Simulation summary

We ran HSE06 on La3CuSnSe7 (space group P63, #173) (under biaxial strain of +1.2% in the (0001) plane) and found that its calculated electronic band gap is 2.3 eV.
When Ruddlesden-Popper SnBa$_2$O$_4$ (uniaxially strained by +3% along [100]) is calculated with r2SCAN, the cell volume per atom is 17 A^3/atom. As measured, unstrained SnBa2O4 (I4/mmm) has a volume of 16.17 Å³/atom (diffraction).
We ran WC on Pt2CuLi (space group Pmmm) and found that its cell volume per atom is 13 A^3/atom.
When rhombohedral scandium aluminum nitride (Sc$_3$AlN$_4$) (space group R$\bar{3}$m) ((0001) plane strained biaxially by -1%) is calculated with PET-OMat-S (machine-learned potential), the cell volume per atom is 11 A^3/atom.